- HfS₂ in #11: DFT-r2SCAN formation energy -1.7 eV/atom
- ZnCaBaP₂ in #36: r2SCAN+rVV10 formation energy -1.2 eV/atom
- CrAg₂O₂ in #164: r2SCAN+U formation energy -1.3 eV/atom
- Na2CrO4 in Cmcm: DFT-r2SCAN formation energy -2.1 eV/atom; vs measured: formation enthalpy = -1342.2 kJ/mol (298 K)
- Cu3VSeS3 in R3m: DFT-r2SCAN formation energy -0.7 eV/atom
- SnHf₃Sr₄O₁₂ in #2: DFT-r2SCAN formation energy -3.4 eV/atom
- ZnMgSe₂ in #160: r2SCAN+rVV10 formation energy -1.1 eV/atom
- TlBS₃ in #14: DFT-r2SCAN formation energy -0.5 eV/atom
- Al₂K₃As₃ in #11: r2SCAN+rVV10 formation energy -0.7 eV/atom
- SiSe2 in P21/c: r2SCAN+rVV10 formation energy -0.5 eV/atom; vs measured: SiSe2 (Ibam): formation enthalpy = -180 kJ/mol (298 K, thermochemical tables)
- TaTiSr₃O₇ in #44: r2SCAN+U formation energy -3.3 eV/atom
- InBiSe₂ in #160: r2SCAN+rVV10 formation energy -0.4 eV/atom
- GdCrTeO6 in P-31c: r2SCAN+U formation energy -2.4 eV/atom
- Cr₂ScRbO₈ in #12: DFT-r2SCAN formation energy -2.4 eV/atom
- LuNaS₂ in #166: DFT-r2SCAN formation energy -2.1 eV/atom
- Mg2AsN3 in Cmc21: DFT-r2SCAN formation energy -0.7 eV/atom
- Mg₃As₂ in #206: DFT-r2SCAN formation energy -0.8 eV/atom; vs measured: formation enthalpy = -421 kJ/mol, or -0.873 eV/atom (cubic)
- SrBa₅Te₆ in #12: r2SCAN+rVV10 formation energy -2.1 eV/atom
- Na₃SbO₄ in #13: DFT-r2SCAN formation energy -1.8 eV/atom; vs measured: Na3SbO4 (phase not stated): formation enthalpy = -1.878 eV/atom
- monoclinic TiLi₂O₃: DFT-r2SCAN formation energy -2.9 eV/atom; vs measured: formation enthalpy = -1671 kJ/mol (298.15 K, National Bureau of Standards selected value)
- PtCuLa₄Ba₂O₁₀ in #65: DFT-r2SCAN formation energy -2.9 eV/atom
- orthorhombic NiGe in #62: DFT-r2SCAN formation energy -0.3 eV/atom
- TaInNi₂O₆ in #146: r2SCAN+U formation energy -2.1 eV/atom
- RbNiCl3 in P63/mmc: r2SCAN+U formation energy -1.6 eV/atom
- Ta₃O₆N in #8: DFT-r2SCAN formation energy -2.8 eV/atom
- RhYTe in #216: DFT-r2SCAN formation energy -1.2 eV/atom
- CuDyBaTe₃ in #63: r2SCAN+rVV10 formation energy -1.5 eV/atom
- Nb3S4 in P63/m: DFT-r2SCAN formation energy -1.3 eV/atom
- pyrochroite Mn(OH)2 in P-3m1: r2SCAN+U+rVV10 formation energy -1.5 eV/atom; vs measured: formation enthalpy = -695.4 kJ/mol (298 K, precipitate)
- YB2C in Pbam: DFT-r2SCAN formation energy -0.6 eV/atom
- blue gold (In₂Au): DFT-r2SCAN formation energy -0.3 eV/atom; vs measured: formation enthalpy = -18 kcal/mol, or -0.26 eV/atom (298.15 K)
- V₄Bi₆SrO₂₀ in #2: DFT-r2SCAN formation energy -2.1 eV/atom